DFT (PBEsol) predicts that LaNaO2 in R-3m (at 10 GPa) has an average volume per atom of 18 Å3/atom.

SevenNet-0 (machine-learned potential) predicts that NaLaZr2O6 in I-42m (-1.5% biaxial strain in the (001) plane) has an average volume per atom of 14 Å3/atom.

r2SCAN meta-GGA predicts that Ga4ScAlN6 in No. 8 (uniaxial strain ∥ [001]: -2.4%) has a conduction-band effective mass of 0.23 mₑ.

PET-OMat-S (machine-learned potential) predicts that TaCoCu in Imma has a GH of 81.32 GPa, a modulus of elasticity (Hill average) of 213.4 GPa, an isotropic Poisson ratio (VRH) of 0.312, a polycrystalline longitudinal elastic wave velocity vl of 4.833 km/s, an isotropic aggregate VS of 2.527 km/s and a Debye characteristic temperature from elastic data of 356.2 K.

rev-vdW-DF2 gives GeBi3SbTe7 in No. 156 (+1.2% biaxial strain parallel to (0001)) (remark: doubtful: the gap is so narrow that the bands may be inverted) a directional harmonic mean hole mass ⟨1/mh*⟩⁻¹ of 0.068 mₑ.

rev-vdW-DF2 predicts that Si4C3Ge in No. 25 has a ΔEf of 0.3 eV atom⁻¹.

r2SCAN meta-GGA predicts that Ba2FeNbO6 in No. 123 (P = 7.5 GPa) has a density of states within about 0.2 eV of the Fermi energy of 0.134 states/eV per atom, a spin polarization near the Fermi level of -46.48 % and a maximum local spin moment of 3.790 μB.

GFN1-xTB (tight binding) predicts that Ti4AlN3 in No. 194 (uniaxial strain ∥ [0001]: +3%) has a strain-induced change in total energy of 5.848 meV/atom and a σ (uniaxial, tension positive) of 5.885 GPa.

r²SCAN+rVV10 predicts that SnGeSe2 in P4mm has a calculated band-gap energy of 0.2 eV.

HSE06 hybrid DFT gives WCl6 in No. 229 (-0.5% biaxial strain parallel to (001)) a calculated minimum direct band gap of 2.778 eV.

DFT (PBEsol) gives GeSiO4 in No. 65 (-2% biaxial strain parallel to (100)) a static dielectric constant of 11.

GFN1-xTB (tight binding) gives In3AlGa2P6 in P31m (remark: without LO-TO splitting) a highest Γ-point phonon frequency of 383 cm^-1.

r²SCAN+D4 gives a sheet of InGaSSe (-1.5% biaxial strain in its plane) a strain-induced change in total energy of 4.240 meV/atom and a mean normal membrane stress (tension positive) of -1.453 N/m.

DFT (PBE) predicts that Y2ScInN4 in No. 12 (+1% biaxial strain parallel to (100)) has a lattice parameter a of 10.99 Å, a b of 3.416 Å, a unit-cell parameter c of 5.930 Å, a density of 5.959 g/cc, a mean NN distance of 2.357 Å and a minimum distance from N to its nearest neighbors of 2.334 Å.

Experimentally, CoSi (P213) has a = 4.438 Å (cubic chiral CoSi (B20)) and a density of 6.56 g/cm³ (300 K). DFT (PBEsol) gives B20 CoSi in P213 a lattice parameter a of 4.386 Å, a density of 6.849 g/cc and a mean NN distance of 2.298 Å.

DFT (PBEsol) gives Pb4SSeTe2 in No. 25 (-1.6% biaxial strain parallel to (010)) a strain-induced change in total energy of 7.536 meV/atom and a mean in-plane stress σ∥ (positive = tensile) of -2.585 GPa.

revPBE+D3(BJ) gives AgAlSSe in No. 160 (-3% biaxial strain parallel to (0001)) a softest optical mode frequency at q = 0 (negative if unstable) of 19.84 cm^-1.

PET-OMat-S (machine-learned potential) predicts that Nb2CrCo3 in No. 194 has an average volume per atom of 13 Å3/atom.

PBE+D3(BJ) predicts that Bi3Te2Se in No. 156 (uniaxial strain ∥ [1-100]: -3%) has an average lateral strain of 1.051 %.

GFN1-xTB (tight binding) gives SnSi11 in No. 5 an average volume per atom of 23 Å3/atom.

Measurements on K (Im-3m) find a bulk modulus of 3.2 GPa (300 K). DFT (PBEsol) predicts that K in No. 229 has a bulk modulus of 4 GPa.

DFT (PBE) gives Er3V2C6 in No. 176 a ΔEf of -0.4 eV atom⁻¹.

DFT (PBE) gives austenitic Ni2MnGa an average volume per atom of 12 Å3/atom.

LDA (VWN) predicts that MnFe3Ni4 in No. 10 (+1.5% biaxial strain parallel to (001)) has a magnetic moment of 1.5 μB/atom.